Calculated properties

Crystal, Symmetry, Functional, Mean atomic volume [Å^3/atom], experimental value
cubic Laves phase Cr2Ti, -, DFT-PBEsol, 13.0, Cr2Ti (P63/mmc): volume 14.05 Å³/atom (diffraction)
V-Cr-W compound VCr5W2, "C2, monoclinic", DFT-r2SCAN, 12.7, -
hafnium zirconium palladium germanide (HfZrPd2Ge2), "Pmn21, orthorhombic", GAM, 17.1, -
Hf-Re-W-Pt compound Hf6ReW2Pt3, "Cmmm, orthorhombic", PET-OMat-S (machine-learned potential), 18.2, -
Ga2Ag2Te3Se, "Fmm2, orthorhombic", AM05, 29.5, -
CsRb2In9, I-4m2, DFT-r2SCAN, 35.4, -
cesium rubidium technetium fluoride (CsRbTc2F12), "R-3m, rhombohedral", DFT-PBEsol, 17.2, -
copper silver oxide (Cu3AgO4), "Pmmm, orthorhombic", DFT-PBEsol, 11.5, -
Tm-Al compound TmAl3, "Pm-3m, cubic", PET-OMat-S (machine-learned potential), 18.9, -
Mo2TiZr2HfO12, "P1, triclinic", DFT-PBEsol, 10.7, -
Fe-Co-Ni compound Fe2Co3Ni2, "C2/m, monoclinic", DFT-PBEsol, 10.6, -
Ba-Au compound Ba4Au3, "C2/m, monoclinic", DFT-HSE06, 43.5, -
Bi2Au2AgK2Fr, "C2/m, monoclinic", GAM, 38.1, -
zirconium niobium nitride (ZrNbN), "P4/nmm, tetragonal", DFT-PBEsol, 14.1, -
ZnCu2GeS2Te2, "Fmm2, orthorhombic", DFT-PBEsol, 22.2, -
FeAu4Zn3, P4/mmm, MACE-MPA-0 (machine-learned potential), 15.9, -
Pt2Te2Se3S5, "P1, triclinic", r²SCAN+rVV10, 22.9, -
La-Ag-Ga-Al compound LaAgGa2Al, "I-4m2, tetragonal", SevenNet-0 (machine-learned potential), 21.0, -
Cu2Au6In, Immm, DFT-PBEsol, 16.3, -
potassium thallium copper chloride (KTlCu2Cl4), "I222, orthorhombic", DFT-r2SCAN, 26.5, -
Ti-Cu-Al compound Ti3Cu2Al4, "C2/m, monoclinic", DFT-r2SCAN, 15.0, -
Y3AsSb2, "Fmmm, orthorhombic", DFT-r2SCAN, 28.2, -
Ni-Sn compound NiSn2, "I4/mcm, tetragonal", MACE-MPA-0 (machine-learned potential), 19.4, -
Ta5V3Mo4Os4, P-43m, DFT-PBEsol, 15.2, -
SnGe2SiS8, "P2, monoclinic", DFT-r2SCAN, 24.9, -
CdAtCl, C2, PET-MAD-S 1.6 (machine-learned potential), 39.2, -
Ca2AsI, "R-3m, rhombohedral", DFT-PBEsol, 29.8, volume 31.10 Å³/atom (diffraction)
Ta-Ru-Co compound TaRuCo2, "I4/mmm, tetragonal", MACE-MPA-0 (machine-learned potential), 13.1, -
V-W-Sn compound VWSn, "I4/mmm, tetragonal", PET-OMat-S (machine-learned potential), 18.3, -
AlZn2NaSeS3, "Cm, monoclinic", DFT-HSE06, 22.1, -
PbCa3Ge2O8, "C2, monoclinic", DFT-HSE06, 14.6, -
Ca-Y-Cu-Ga compound CaYCu2Ga4, "Amm2, orthorhombic", DFT-PBEsol, 17.3, -